Simulation summary

| Crystal | Space group | System | observed | Functional | Result |
|---|---|---|---|---|---|
| mercuric molybdate | I4_1/a, no. 88 | - | - | r²SCAN+rVV10 | Hill-averaged shear modulus G_H 16.87 GPa; Hill-averaged Young's modulus 48.07 GPa; Poisson's ratio (Hill) 0.425 |
| methyl cyanide | P2_1/c, no. 14 | at 3 GPa | C2H3N (P21/c) at ambient pressure: volume = 9.72 Å³/atom (293 K, diffraction) | LDA | cell volume per atom 7.6 Å³/atom |
| LaScCu2O4 | P-3m1, no. 164 | - | - | SevenNet-l3i5 (machine-learned potential) | bulk modulus B_0 105 GPa |
| TiIrCuAl5 | P3m1, no. 156 | - | - | PET-OMat-S (machine-learned potential) | min. optical phonon freq. at Γ (imag. as negative) 85.75 cm-1 |
| SmSeF | R-3m, no. 166 | - | - | PBEsol | cell volume per atom 22.1 Å³/atom |
| Nb6Pd3Au | Amm2, no. 38 | - | - | PBEsol | cell volume per atom 16.6 Å³/atom |
| GaAl2B2Sb5 | R3m, no. 160 | - | - | r²SCAN+D3(BJ) | cell volume per atom 24.4 Å³/atom |
| TiAu3 | Pm-3m, no. 221 | - | - | HSE06 | electronic density of states near the Fermi level (within about 0.2 eV) 0.500 states/eV per atom; electron spin polarization in an energy window around E_F 26.15 %; max. atomic spin moment m_s 1.651 μB |
| ordered Ag2Si0.5Ge0.5S3 | Cm, no. 8 | - | - | MS1 | calculated minimum direct band gap 1.462 eV |
| ordered ZnS0.5Se0.25Te0.25 | P3m1, no. 156 | - | - | HSE06+D3(BJ) | calculated minimum direct band gap 1.277 eV |
| ordered In0.75Al0.25As0.5Sb0.5 | P3m1, no. 156 | - | - | PET-OMAD-S (machine-learned potential) | formation energy -0.13 eV atom⁻¹ |
| ordered In0.75Al0.25P0.75As0.25 | P3m1, no. 156 | (0001)-plane biaxial strain: -2.25% | - | GFN1-xTB (tight binding) | elastic strain energy 9.628 meV atom⁻¹; direction-averaged in-plane stress σ_ip (positive for tension) -2.737 GPa |